Computed values

With PW91, we obtain for Co (Fm-3m) (spins ferromagnetic) a magnetic moment per atom of 1.66 Bohr magnetons per atom. In the lab, Co (close-packed cubic, Fm-3m) shows a saturation moment per atom of 1.7 μB.
Calculations on PdV$_{2}$O$_{6}$ (R3, no. 146) with r²SCAN yield a magnetic moment per atom of 0.07 Bohr magnetons per atom.
Calculations on LuFe2O4 (R-3m) (spins alternating (10-10) planes) with PBE yield a magnetic moment per atom of 0.00 Bohr magnetons per atom. Experimentally, LuFe2O4 (charge-ordered layered rhombohedral-derived, R-3m) has a saturation moment per atom of 0.4143 μB (magnetisation).
With HSE06, we obtain for an atomically thin sheet of chromic bromide (CrBr$_{3}$) (+0.5% biaxial strain in its plane) a magnetic moment per atom of 0.75 Bohr magnetons per atom.